## Ti<sub>2</sub>VZrSi<sub>4</sub> (Pmmm)
PET-OMat-S (machine-learned potential) results
frequency of the lowest Γ-point optical mode (negative values denote imaginary frequencies): -101.6 cm⁻¹

## EuFCl (P4/nmm), +2% uniaxial strain along [001]
TASK results
magnetization M: 2.33 Bohr magnetons per atom

## La2SeO5 (Aem2)
DD-RSH-CAM results
calculated direct gap E<sub>g</sub>,dir: 6.298 eV

## MnPd2Pt9 (P4/mmm)
GGA-PBEsol results
remark: doubtful
magnetization M: 0.34 Bohr magnetons per atom

## distrontium iridium tetroxide (P2/m)
GGA-PBEsol results
remark: without LO-TO splitting
highest-frequency Γ mode without LO–TO splitting: 588 cm⁻¹
expt.: Sr2IrO4 (layered perovskite (Ruddlesden-Popper n=1), I41/acd): highest zone-centre phonon 693 cm⁻¹ (single crystal, 50 K, Raman scattering)

## RuCo3NiAg3 (P1), P1 order with 43% unlike pairs
DFT-LDA results
density of states within about 0.4 eV of the Fermi energy: 1.089 states/eV per atom
spin polarization near E<sub>F</sub>: -46.89 %
largest local spin magnetic moment μ<sub>spin</sub>: 1.693 μ_B

## CrNb<sub>4</sub> (I4/m)
MS2 results
density of states within about 0.2 eV of the Fermi energy: 1.235 states/eV per atom

## Ti<sub>2</sub>Sr<sub>2</sub>Sb<sub>2</sub>OF<sub>2</sub> (I4/mmm)
BLYP results
density of states within about 0.2 eV of the Fermi energy: 0.431 states/eV per atom

## Fe<sub>8</sub>S<sub>4</sub>TeSe<sub>3</sub> (I4mm)
r2SCAN+D3(BJ) results
V/N: 17.4 Å^3/atom

## Os<sub>2</sub>NpSi<sub>2</sub> (I4/mmm)
rMS-RPBEl results
magnetization M: 0.61 Bohr magnetons per atom

## Sn<sub>3</sub>Si<sub>3</sub>N<sub>8</sub> (Pm)
r2SCANh results
calculated band-gap energy: 2.86 eV

## La2AlO2 (I4/mmm)
MACE-MPA-0 (machine-learned potential) results
remark: without LO-TO splitting
highest-frequency Γ mode without LO–TO splitting: 409 cm⁻¹

## InNb<sub>3</sub>O<sub>9</sub> (P6mm)
GGA-PBEsol results
density of states within about 0.4 eV of the Fermi energy: 0.476 states/eV per atom

## AuK<sub>3</sub>Cs<sub>2</sub>O<sub>2</sub>Te (P-4m2)
r²SCAN results
E<sub>f</sub>: -1.16 eV per atom

## Sc3Mn2Pd (P4/mmm)
PBEsol+SOC results
density of states within about 0.2 eV of the Fermi energy: 0.987 states/eV per atom
largest local spin magnetic moment μ<sub>spin</sub>: 1.999 μ_B
highest atom-resolved orbital moment m<sub>L</sub> in absolute value: 0.013 μ_B

## WSc<sub>6</sub>O<sub>12</sub> (R-3), at 1.5 GPa
r²SCAN results
V/N: 11.3 Å^3/atom
expt.: WSc6O12 (R-3) at ambient pressure: volume 11.64 Å³/atom (diffraction)